Simulation summary

Within r2SCAN fit to orders, mean field, AlRuO₄ [#109] (transition: Néel) is found to have a T_N^MF (total-energy mapping) of 449 K.

Within r2SCAN+U fit to orders, LiFeO₂ [#122] (transition: Néel) is found to have a T_N^MF (total-energy mapping) of 1109 K, a Curie-Weiss temperature from energy mapping of -1158 K, a magnon bandwidth from energy mapping of 115 meV and a spin-wave velocity (total-energy mapping) of 38.6 km/s.

AuCrSe₂ [#194] (transition: Néel) was studied in r2SCAN fit to orders, where its T_N^MF (total-energy mapping) equals 224 K, its Curie-Weiss temperature from energy mapping equals 157 K, its magnon bandwidth from energy mapping equals 57 meV and its spin-wave velocity (total-energy mapping) equals 6.5 km/s.

Within r2SCAN+U fit to orders, Ag2Fe3O2F7 [Ima2] (transition: Néel) is found to have a T_N^MF (total-energy mapping) of 985 K, a Curie-Weiss temperature from energy mapping of -997 K, a magnon bandwidth from energy mapping of 92 meV and a spin-wave velocity (total-energy mapping) of 26.4 km/s.

Within PBE+U fit to orders, mean field, Fe2OF4 [P2/m] (transition: Néel) is found to have a T_N^MF (total-energy mapping) of 930 K.

Within r2SCAN+U fit to orders, rutile MnF₂ (transition: Néel) is found to have a T_N^MF (total-energy mapping) of 77 K, a Curie-Weiss temperature from energy mapping of -65 K, a magnon bandwidth from energy mapping of 9 meV and a spin-wave velocity (total-energy mapping) of 2.6 km/s. Experimentally, MnF2 (P42/mnm) has a Curie-Weiss temperature of -82 K (body-centred tetragonal).

NiMo₂O₇ [#5] (transition: Néel) was studied in r2SCAN+U fit to orders, mean field, where its T_N^MF (total-energy mapping) equals 13 K.

Within r2SCAN+U fit to orders, mean field, MgNi₃O₄ [#221] (transition: Néel) is found to have a T_N^MF (total-energy mapping) of 476 K.

MnCuAsS [#63] (transition: Néel) was studied in r2SCAN fit to orders, mean field, where its T_N^MF (total-energy mapping) equals 440 K.

MnTeO₃ [#62] (transition: Néel) was studied in r2SCAN+U fit to orders, where its T_N^MF (total-energy mapping) equals 65 K, its Curie-Weiss temperature from energy mapping equals -72 K, its magnon bandwidth from energy mapping equals 7 meV and its spin-wave velocity (total-energy mapping) equals 2.6 km/s. In experiments on it, the Curie-Weiss temperature is -130 K (orthorhombic high-pressure form, MnSeO3 type).

Within r2SCAN fit to orders, AgCrS2 [R3m] (transition: Néel) is found to have a T_N^MF (total-energy mapping) of 114 K, a Curie-Weiss temperature from energy mapping of 114 K and a magnon bandwidth from energy mapping of 35 meV. When it is measured, the Curie-Weiss temperature is -55 K.

Within r2SCAN+U fit to orders, mean field, RbFe₂F₇ [#26] (transition: Néel) is found to have a T_N^MF (total-energy mapping) of 440 K.

Within r2SCAN+U fit to orders, brownmillerite-type Sr₂MnAlO₅ (transition: Néel) is found to have a T_N^MF (total-energy mapping) of 93 K, a Curie-Weiss temperature from energy mapping of -93 K, a magnon bandwidth from energy mapping of 12 meV and a spin-wave velocity (total-energy mapping) of 5.1 km/s.

Within r2SCAN+U fit to orders, TlCoCl₃ [#62] (transition: Néel) is found to have a T_N^MF (total-energy mapping) of 275 K, a Curie-Weiss temperature from energy mapping of -329 K, a magnon bandwidth from energy mapping of 48 meV and a spin-wave velocity (total-energy mapping) of 20.6 km/s.

CsCo₂O(BO₃) [#190] (transition: Néel) was studied in r2SCAN fit to orders, where its T_N^MF (total-energy mapping) equals 225 K, its Curie-Weiss temperature from energy mapping equals -233 K, its magnon bandwidth from energy mapping equals 20 meV and its spin-wave velocity (total-energy mapping) equals 7.9 km/s.

Within r2SCAN fit to orders, mean field, MnCrO₃ [#2] (transition: Néel) is found to have a T_N^MF (total-energy mapping) of 308 K.

Within r2SCAN+U fit to orders, mean field, NiO [#194] (transition: Néel) is found to have a T_N^MF (total-energy mapping) of 419 K.

Within r2SCAN fit to orders, mean field, RbIrTcF6 [F-43m] (transition: Néel) is found to have a T_N^MF (total-energy mapping) of 105 K.

Within r2SCAN+U fit to orders, mean field, cubic perovskite TlMnCl3 [Pm-3m] (transition: Néel) is found to have a T_N^MF (total-energy mapping) of 152 K.

Within r2SCAN+U+rVV10 fit to orders, mean field, MnCl₂ [#58] (transition: Néel) is found to have a T_N^MF (total-energy mapping) of 137 K.